Q: What does r²SCAN give for monoclinic Ga5P3As2 (C2, #5) (+3.38% shear deformation between [010] and [001])?
A: The calculated band-gap energy is 1.39 eV.
Experiment gives unstrained GaAs0.4P0.6 (alloy, F-43m) a band gap of 2.1 eV (300 K).

Task: estimate the PBEsol result for cubic Na3SbSe4 (I-43m, #217) (same cell size and shape as Na3SbS4).
Answer: calculated band-gap energy 0.68 eV

Q: What does r²SCAN give for orthorhombic SnPtS2Te2 (Imm2, #44) (uniaxial [010] strain of +2%)?
A: The calculated band-gap energy is 0.00 eV.

Q: What does HISS give for trigonal Mg2CdZnO4 (P3m1, #156) ((0001) biaxial strain, ε∥ = +2.4%, ε⊥ = 0)?
A: The calculated band-gap energy is 3.02 eV.

Task: estimate the HSE06+D3 result for C8H12S4 (P-1).
Answer: calculated band-gap energy 2.81 eV

Q: What does r²SCAN give for NbCo3Si2 (P4/mmm)?
A: The calculated band-gap energy is 0.00 eV.

Task: estimate the HSE06 result for Pb2AlTaO6 (P4/mmm) (on the lattice of Pb2FeTaO6).
Answer: calculated band-gap energy 2.82 eV

Task: estimate the r²SCAN result for MgHg4S2Se3 (R3m) (-2.25% biaxial strain in the (0001) plane, other dimensions held).
Answer: calculated band-gap energy 0.00 eV

Task: estimate the HSE06 result for rhombohedral LaYScAlO6 (R3, #146) ((0001) in-plane biaxial strain of -0.8%).
Answer: calculated band-gap energy 6.45 eV

Task: estimate the PBEsol result for tetragonal Ca3YPt4 (I4/mmm, #139) (uniaxial [001] strain of -0.75%).
Answer: calculated band-gap energy 0.00 eV

Task: estimate the N12-SX result for tetragonal Cs3Ag2I (P4/mmm, #123) (uniaxial [100] strain of -3%).
Answer: calculated band-gap energy 0.37 eV

Task: estimate the HSE06+D3 result for SiF4 (C2/c) (-1% biaxial strain in the (001) plane).
Answer: calculated band-gap energy 10.27 eV

Q: What does PBEsol give for monoclinic LuGa3C3 (Cc, #9)?
A: The calculated band-gap energy is 0.38 eV.

Task: estimate the HSE06 result for orthorhombic Ag2In2GaSn3 (C222, #21) (remark: doubtful: it relaxed to a cell whose proportions differ from the given one's by over 8%).
Answer: calculated band-gap energy 0.00 eV

Q: What does SCAN give for Ti4SnS10 (C2/m) (on the lattice of Hf4SnS10)?
A: The calculated band-gap energy is 0.60 eV.

Task: estimate the HSE06 result for hexagonal SrAu3Ga2 (P6/mmm, #191).
Answer: calculated band-gap energy 0.00 eV

Task: estimate the HSE06 result for tetragonal CdGa2 (I4/mmm, #139) (remark: doubtful: it relaxed to a cell whose proportions differ from the given one's by over 8%).
Answer: calculated band-gap energy 0.00 eV

Q: What does r2SCAN+D3(BJ)-ATM give for WC-type MoP?
A: The calculated band-gap energy is 0.00 eV.
Experimentally, MoP (P-6m2) has a band gap of 0 eV (a metal, no gap).

Q: What does PBEsol+DMFT give for tetragonal CoTe (P4/nmm, #129)?
A: The calculated band-gap energy is 0.00 eV.

Task: estimate the HSE06 result for tetragonal Ni2B (I4/mcm, #140) (uniaxially strained by +1% along [001], zero transverse strain).
Answer: calculated band-gap energy 0.00 eV
Experimentally, unstrained Ni2B (I4/mcm) has a band gap of 0 eV (metallic, no gap).

Task: estimate the PBEsol result for cubic Ta7Co (Im-3m, #229).
Answer: calculated band-gap energy 0.00 eV

Task: estimate the mBEEF result for Ca2LiGe3Al4 (P-4m2).
Answer: calculated band-gap energy 0.00 eV

Task: estimate the HISS result for monoclinic C28H16S2 (P21/c, #14) (external pressure of 4.5 GPa).
Answer: calculated band-gap energy 2.29 eV

Task: estimate the r²SCAN result for B35 FeGe (uniaxial [0001] strain of -3%).
Answer: calculated band-gap energy 0.00 eV
As measured, unstrained FeGe (hexagonal kagome (CoSn type), P6/mmm) has a band gap of 0 eV (metallic, no gap).

Q: What does SOGGA give for triclinic Co2PdSe4 (P-1, #2) (ordered P-1 structure)?
A: The calculated band-gap energy is 0.00 eV.

Task: estimate the LDA result for trigonal Hf2Zr2S7Se (P3m1, #156) (uniaxially strained by +2% along [0001], zero transverse strain).
Answer: calculated band-gap energy 0.35 eV

Task: estimate the HISS result for 2H-NbSe2 (P63/mmc) (+2% uniaxial strain along [11-20], other dimensions held).
Answer: calculated band-gap energy 0.00 eV
Experiment gives unstrained NbSe2 (P63/mmc) a band gap of 0 eV (a metal, no gap).

Q: What does PBEsol+DMFT give for monoclinic NaFeO2 (P2/c, #13)?
A: The calculated band-gap energy is 3.83 eV.

Q: What does r²SCAN give for MnPd2In (Fm-3m) (+3% biaxial strain in the (001) plane)?
A: The calculated band-gap energy is 0.00 eV.

Task: estimate the GW (G0W0 from PBEsol) result for cubic Xe (Fm-3m, #225).
Answer: calculated band-gap energy 9.45 eV
Measurements on Xe (solid) find a band gap of 9.28 eV (Wannier exciton series limit, exciton absorption spectra).

Task: estimate the evGW0@r2SCAN result for monoclinic Sn3PtSSe7 (Cm, #8).
Answer: calculated band-gap energy 1.16 eV

Task: estimate the evGW0@r2SCAN result for trigonal BaCuAlF6 (P312, #149) (external pressure of 1.5 GPa).
Answer: calculated band-gap energy 5.09 eV